Simulation summary

We ran r²SCAN on Al2Nb2C3 (C2/m) and found that its cell volume per atom is 11.7 Å^3/atom.
We ran MACE-MPA-0 (machine-learned potential) on Mn8Co10NiPd (I4/mmm) (under 2.5 GPa) and found that its cell volume per atom is 11.8 Å^3/atom.
Experiment gives CBr4 (C2/c) at ambient pressure a volume of 31.88 Å³/atom (diffraction). When carbon tetrabromide phase II (under 2 GPa) is calculated with PET-OMAD-S+D3(BJ) (machine-learned potential), the cell volume per atom is 23.6 Å^3/atom.
We ran PBEsol on AuAgCu2In (R3m) and found that its cell volume per atom is 16.0 Å^3/atom.
When MoAu5 (Cmmm) is calculated with PBEsol (remark: not the ground state), the cell volume per atom is 16.8 Å^3/atom.
As measured, C14H12O8S4 (P-1) at ambient pressure has a volume of 11.43 Å³/atom (100 K, diffraction). When C14H12O8S4 (P-1) (under 4.5 GPa) is calculated with PET-OMAD-S+D3(BJ) (machine-learned potential), the cell volume per atom is 8.6 Å^3/atom.
When LaRuIrAsP (C222) is calculated with MS-PBEl, the cell volume per atom is 18.5 Å^3/atom.
When Al2SSe2 (Immm) is calculated with WC, the cell volume per atom is 19.8 Å^3/atom.
When LaPd4Al3 (C2/m) (+1% equibiaxial strain in (0001)) is calculated with PBEsol (remark: doubtful: it relaxed to a cell whose proportions differ from the given one's by over 8%), the cell volume per atom is 17.5 Å^3/atom.
When RbLi2BrCl2 (Immm) (uniaxial [010] strain of +1.6%) is calculated with SevenNet-l3i5 (machine-learned potential), the cell volume per atom is 25.6 Å^3/atom.
In the lab, FeTe (P63/mmc) shows a volume of 17.67 Å³/atom (diffraction). We ran rSCAN on iron telluride (P6_3/mmc) and found that its cell volume per atom is 19.8 Å^3/atom.
We ran PBEsol on FePt4PdSb (P4/mmm) and found that its cell volume per atom is 16.3 Å^3/atom.
We ran MACE-MPA-0 (machine-learned potential) on Zn2GaMg (Pmma) (+1% uniaxial strain along [001]) and found that its cell volume per atom is 17.3 Å^3/atom.
In the lab, unstrained MnGa2Se4 (I-4) shows a volume of 24.76 Å³/atom (diffraction). When manganese gallium selenide (I-4) (uniaxial [001] strain of +1%) is calculated with N12, the cell volume per atom is 24.5 Å^3/atom.
When In6Te2S (C2/m) is calculated with PBEsol, the cell volume per atom is 27.7 Å^3/atom.
We ran r²SCAN on Pb3ZnSe2Te2 (R-3m) and found that its cell volume per atom is 29.1 Å^3/atom.
We ran r²SCAN on ordered Ba0.5Ca0.5Se0.5Te0.5 (P2/m) (Pm ordering, 67% unlike pairs) and found that its cell volume per atom is 34.8 Å^3/atom.
When GeNS3 (R-3) is calculated with rev-vdW-DF2, the cell volume per atom is 17.8 Å^3/atom.
We ran PET-OMat-S (machine-learned potential) on MgPtPd2 (P4/mmm) and found that its cell volume per atom is 15.6 Å^3/atom.
When Li6TaBiO8 (Fmm2) (uniaxial [010] strain of -3%) is calculated with r²SCAN, the cell volume per atom is 9.6 Å^3/atom.
We ran r²SCAN on Ca3ZnO (Pm-3m) and found that its cell volume per atom is 22.2 Å^3/atom.
When Mg3Y2Co2 (Cmmm) is calculated with r²SCAN, the cell volume per atom is 21.6 Å^3/atom.
In the lab, unstrained CuAlO2 (R-3m) shows a volume of 10.04 Å³/atom (diffraction). We ran LDA on 3R-copper aluminum oxide (uniaxial [0001] strain of +2%) and found that its cell volume per atom is 9.8 Å^3/atom.
We ran rev-vdW-DF2 on ordered NiTe0.5Se1.5 (C2/m) and found that its cell volume per atom is 19.1 Å^3/atom.
We ran PBEsol on Mg3V2Se8 (R-3m) and found that its cell volume per atom is 24.8 Å^3/atom.
When WIr8 (I4/mmm) is calculated with PET-OMat-S (machine-learned potential), the cell volume per atom is 14.7 Å^3/atom.
We ran r²SCAN on MnPd7 (R-3m) (remark: doubtful) and found that its cell volume per atom is 14.9 Å^3/atom.
When BaLaMn2S5 (P4/mmm) (under 2 GPa) is calculated with PET-OMat-S (machine-learned potential), the cell volume per atom is 22.1 Å^3/atom.
We ran MACE-MPA-0 (machine-learned potential) on Ba2ZnUO6 (Fm-3m) and found that its cell volume per atom is 15.4 Å^3/atom.
When MnFeCo3Ni3 (Cccm) is calculated with PBEsol, the cell volume per atom is 10.6 Å^3/atom.
We ran r²SCAN on Cu3MnO4 (Cmmm) and found that its cell volume per atom is 10.0 Å^3/atom.
When C4Br6 (C2/m) is calculated with PET-MAD-S 1.6+D3(BJ) (machine-learned potential), the cell volume per atom is 30.3 Å^3/atom.